First-principles data

GAM predicts that trigonal Mn6O (P-31m) (remark: doubtful: it includes the strain energy of another functional's geometry) has a formation enthalpy of 0.50 eV atom⁻¹.
optB88-vdW predicts that monoclinic PbSnTeSe (Cm) (remark: doubtful: it includes the strain energy of another functional's geometry) has a formation enthalpy of -0.42 eV atom⁻¹.
optB88-vdW gives hexagonal Fe2MnPt (P-6m2) a volume per atom of 13.5 Å³/atom.
r²SCAN predicts that tetragonal Ca2Co2SnSi (P4mm) ((1+1) SL) has an average DOS within approximately ±0.4 eV of the Fermi level of 0.694 states/eV per atom.
BLYP gives Mo3Cd (Pm-3n) (remark: doubtful: it includes the strain energy of another functional's geometry) a formation enthalpy of 0.43 eV atom⁻¹.
r²SCAN gives L21 FeCo2Si a volume per atom of 11.0 Å³/atom.
PET-OMat-S (machine-learned potential) predicts that trigonal TiNbIr2SiGe (P3m1) ((1+1) SL) (remark: doubtful: the cells may differ in a second way, such as a distortion that only some of them made, so their differences needn't come from the stated change) has a formation enthalpy of -0.71 eV atom⁻¹.
r²SCAN gives trigonal U2CuAuSn2 (P-3m1) ((2+2) SL) a computed Eg of 0.00 eV.
HSE06 gives tetragonal TiNb2Cd (P4_2/mmc) a computed Eg of 0.00 eV.
rVV10 predicts that a 2D form of MnSeTe (two monolayers in the same orientation, selenium above selenium) has an average DOS within approximately ±0.2 eV of the Fermi level of 0.545 states/eV per atom, a spin polarisation near the Fermi level of 12.97 %, a largest local magnetic moment (spin contribution) of 3.058 μB and a bilayer E_bind per unit area of 0.434 J/m^2.
PBEsol predicts that monoclinic CsKCAs2 (Cm) ((1+1) SL) has a volume per atom of 35.2 Å³/atom.
r²SCAN gives tetragonal BaPtGaGe2 (I4mm) a ρ of 8.364 g/cm^3, an average distance from each atom to its closest neighbor of 2.717 angstrom, a lattice parameter a of 4.582 angstrom, a cell parameter along the c axis of 10.35 angstrom and an average nearest-neighbor distance around Ge (CN = 4) of 2.644 angstrom.
r²SCAN predicts that Nb4Se3S3 (Pm) (1 + 1 superlattice) has a volume per atom of 19.5 Å³/atom.
optPBE-vdW predicts that cubic Pt6AlGa (Fm-3m) ((1+1) SL) (remark: doubtful: it includes the strain energy of another functional's geometry) has a formation enthalpy of -0.52 eV atom⁻¹.
SevenNet-0 (machine-learned potential) gives trigonal YLu (P-3m1) ((2+2) SL) (remark: doubtful: it relaxed to a cell whose proportions differ from the given one's by over 8%) an incompressibility of 45 GPa.
MS0 gives tetragonal Y3ZrIr2Rh2 (P4mm) ((2+2) SL) (remark: doubtful: it includes the strain energy of another functional's geometry) a formation enthalpy of -0.81 eV atom⁻¹.
Experimentally, Fe3Pt (Pm-3m) has a volume of 12.97 Å³/atom (diffraction). PBEsol predicts that orthorhombic Fe3Pt (Pmmn) (remark: doubtful) has a volume per atom of 11.8 Å³/atom.
PBEsol gives rhombohedral MoTe2F (R-3m) (remark: doubtful: the cell's symmetry or starting geometry may have kept it from a lower structure) a formation enthalpy of -0.44 eV atom⁻¹.
SevenNet-0 (machine-learned potential) predicts that monoclinic SrMgNiPdSi2 (P2/c) ((2+2) SL) has a G_VRH of 25.98 GPa, an E_VRH of 70.11 GPa, a ν (Hill average) of 0.349, a longitudinal sound speed in the polycrystalline material of 4.764 km/s, a vt (polycrystal) of 2.292 km/s and a θD from the mean sound velocity of 289.3 K.
HSE06 gives monoclinic CsKAu2Cl8 (C2) ((1+1) SL) a volume per atom of 32.3 Å³/atom.
PET-MAD-S 1.6 (machine-learned potential) predicts that cubic Ag3Pt (Pm-3m) has a volume per atom of 16.7 Å³/atom.
OFR2 gives cubic HfPdNiZn (F-43m) an average DOS within approximately ±0.4 eV of the Fermi level of 0.610 states/eV per atom.
r2SCAN+rVV10 gives orthorhombic Ti2Ir2SiGe (Pmn2_1) an average DOS within approximately ±0.4 eV of the Fermi level of 0.622 states/eV per atom.
WC predicts that orthorhombic SrAg2Al (Cmcm) has an average DOS within approximately ±0.4 eV of the Fermi level of 0.516 states/eV per atom.
PBEsol predicts that rhombohedral Ag2AlGaO4 (R-3m) ((1+1) SL) (remark: doubtful) has a hole effective mass mh* harmonically averaged over directions of 0.714 m_0.
PBEsol gives LiBC (P63/mmc) an electron effective mass m* of 0.18 m_0.
PBEsol gives Ti2GaGe (P63/mmc) a volume per atom of 17.2 Å³/atom.
PET-OMAD-S (machine-learned potential) predicts that rhombohedral Cs2Pb2AsP (R3m) ((1+1) SL) has a G_VRH of 12.29 GPa, an E_VRH of 30.88 GPa, an elastic constant C11 of 36.24 GPa, an elastic constant C12 of 16.45 GPa, an elastic constant C13 of 11.41 GPa and an elastic constant C33 of 38.94 GPa.
r²SCAN gives monoclinic VPdIr4 (C2/m) a formation enthalpy of -0.16 eV atom⁻¹.
In experiments on Co2FeAl (alloy, Pm-3m), the formation enthalpy is -90 kJ/mol, or -0.2332 eV/atom (298 K, high-temperature direct synthesis calorimetry). r²SCAN predicts that cubic Co2FeAl (Fm-3m) has a formation enthalpy of -0.41 eV atom⁻¹.
PBEsol predicts that orthorhombic Sn3SSeTe (Imm2) has a volume per atom of 27.0 Å³/atom.
When InSn (phase not stated) is measured, the band gap is 0 eV (a metal, no gap). vdW-DF3-opt1 predicts that hexagonal InSn (P-6m2) ((1+1) SL) has a computed Eg of 0.00 eV.